crystal & space group & system & theory & result & expt. \\
\hline
smithsonite (zinc carbonate) & R-3c & +1.5% uniaxial strain along [1-100], other dimensions held & PBEsol & average nearest-neighbor distance ⟨d$_{NN}$⟩ 1.454 angstrom; d$_{min}$(Zn–first shell) 2.102 angstrom; longest Zn–neighbour distance in the first coordination sphere 2.132 angstrom & - \\
cobalt & Im-3m & - & PBE & atomic volume 11.1 Å^3/atom & Co (Fm-3m): volume 11.13 Å³/atom (diffraction) \\